DFT results

At the GGA-PBEsol level, Ba3PtO4 (I4/mmm) (-1% biaxial strain in the (001) plane) shows an energy relative to the unstrained cell of 3.648 meV/atom and a mean in-plane stress, positive in tension of -3.377 GPa.

According to r²SCAN, Al3AsSb2 (I-4m2) (-1.2% biaxial strain in the (001) plane) has a volume of 26.9 Å³ per atom.

According to r²SCAN, antiperovskite Sr3PbO (Pm-3m) (+1% biaxial strain in the (110) plane) has a lowest optical phonon at the zone centre (negative if imaginary) of 61.84 cm⁻¹.

At the MACE-MPA-0 (machine-learned potential) level, V2B3 (Cmcm) (+2% biaxial strain in the (001) plane) shows a lowest optical phonon at the zone centre (negative if imaginary) of 155.0 cm⁻¹.

At the MGGAC level, GaSb (gallium antimonide) (-3% biaxial strain in the (110) plane) shows a calculated band gap of 0.88 eV. When unstrained GaSb (sphalerite, F-43m) is measured, the band gap is 0.7 eV.

At the GGA-PBEsol level, TaVCN (Imm2) shows an energy of formation of -0.74 eV per atom.

At the PBEsol+DMFT level, HfTiGe2 (P2/m) shows a calculated band gap of 0.00 eV.

According to GGA-PBEsol, K2GeCl6 (I4/m) has a calculated smallest direct gap of 1.998 eV.

According to GGA-PBEsol, Hf2N2Se (Immm) has a lowest optical phonon at the zone centre (negative if imaginary) of 47.24 cm⁻¹, a mean electronic relative permittivity of 8.551 and a long-wavelength refractive index (mean over directions) of 2.924.

According to rVV10, InSbGeSe4 (R3m) (remark: doubtful) has a mean electron mass of 0.21 electron masses.

According to r²SCAN, GaAsSe4 (P-42c) (remark: doubtful) has a hole mass (harmonic mean over directions) of 0.889 m_e.

According to TM, Ta2GaC (R3m) has a calculated band gap of 0.00 eV.

At the GGA-PBEsol level, ScAuAg (I4mm) shows a bulk modulus of 121 GPa.

At the HSE level, Zr2LiS4 (P2/m) (on the lattice of Zr2InS4) shows a density of states within about 0.2 eV of the Fermi level of 0.308 states/eV per atom.

At the r²SCAN level, TiMo3S5Te3 (P3m1) shows a density of states within about 0.4 eV of the Fermi level of 0.250 states/eV per atom.

At the GGA-PBEsol level, MgCdSi2Sb2P2 (C2) (remark: doubtful) shows a mean electronic relative permittivity of 13.10 and a long-wavelength refractive index (mean over directions) of 3.620.

At the r2SCAN+D3(BJ) level, ZrTeHBr (R3m) shows a lattice constant a of 3.673 Å, a lattice constant c of 21.65 Å, a density of 5.902 g/cm³ and a mean distance to the nearest neighbour of 2.491 Å.

According to DD-r2SCANH, zincblende beryllium sulfide (F-43m) has a calculated band gap of 4.69 eV. When BeS (F-43m) is measured, the band gap is 5.5 eV.

According to HSE, BaSr3Mg2P4 (Cm) has a calculated band gap of 1.92 eV.

At the GGA-PBEsol level, half-Heusler HfPdSn (+2.4% biaxial strain in the (111) plane) shows a volume of 21.4 Å³ per atom. In experiments on unstrained HfPdSn (F-43m), the volume is 20.83 Å³/atom (diffraction).

At the r2SCAN+SOC level, In3AlSe6 (R3) (+0.75% biaxial strain in the (0001) plane) (remark: doubtful: the gap is so narrow that the bands may be crossed or inverted) shows a calculated smallest direct gap of 0.284 eV.

At the evGW@r2SCAN level, Cu3AgCl4 (I-42m) shows a calculated band gap of 2.21 eV.

At the DFT-LDA level, Ba2AgO3 (Immm) shows an energy of formation of -2.29 eV per atom.

At the MS-PBEl level, Ge (germanium) (Cmcm) shows a density of states within about 0.2 eV of the Fermi level of 0.442 states/eV per atom and a mean Fermi velocity of 14.16 10⁵ m/s.